Calculated properties

[PET-OMat-S (machine-learned potential)] Fe3 Ni3 Pd2 Pt4 (P2/m): isotropic shear modulus μ (Hill approximation) = 86.58 GPa, isotropic Young's modulus in the Voigt–Reuss–Hill (VRH) scheme = 212.2 GPa, ν (Hill average) = 0.225, polycrystalline longitudinal sound velocity = 4.240 km/s, aggregate shear-wave velocity VS = 2.524 km/s, Debye temperature from elastic constants = 348.4 K
[DFT (r2SCAN)] rocksalt CdO: average volume per atom = 13 A^3/atom [experiment: volume = 12.94 Å³/atom (diffraction)]
[TPSS] SrBaZrVO6 (F-43m) (remark: doubtful: it includes the strain energy of another functional's geometry): ΔHf = -3.1 eV per atom
[vdW-DF3-opt2] Al2 As1 In4 N5 (P3m1): ΔHf = -0.4 eV per atom
[rev-vdW-DF2] Hf1 S6 V1 Zr1 (P3m1) (remark: doubtful: the cells may differ in a second way, such as a distortion that only some of them made, so their differences needn't come from the stated change): shortest S–neighbor distance in the first coordination shell = 2.424 Å
[AM05] Ag3In2 (P-3m1): average DOS within approximately ±0.2 eV of the Fermi level = 0.260 states/eV per atom
[r2SCAN+SOC] As2 La4 Nb1 Te1 (P2/m): average volume per atom = 31 A^3/atom
[PET-OMAD-S (machine-learned potential)] γ-Si3N4 (Fd-3m), -0.8% uniaxial strain along [110]: strain energy Es = 1.022 meV atom⁻¹, longitudinal stress in uniaxial tension (+) or compression (−) = -4.963 GPa
[DFT (PBEsol)] Bi1 Ga1 Sn1 (I4mm) (remark: without LO-TO splitting): top zone-centre optical mode = 116 cm^-1
[rev-vdW-DF2] Nb1 Te1 Ti1 (P4/nmm): average volume per atom = 21 A^3/atom
[DFT (r2SCAN)] Cr1 Mg5 Ni2 O8 (P4/mmm): mass per unit volume = 4.653 g/cc, average nearest-neighbor distance = 2.061 Å, lattice parameter along the a axis = 4.230 Å, lattice parameter c = 8.354 Å, average nearest-neighbor distance at the 6-coordinate Cr site = 2.089 Å
[r2SCAN+rVV10] Co1 F6 Pt1 (P-31c) (remark: doubtful: it includes the strain energy of another functional's geometry): ΔHf = -1.8 eV per atom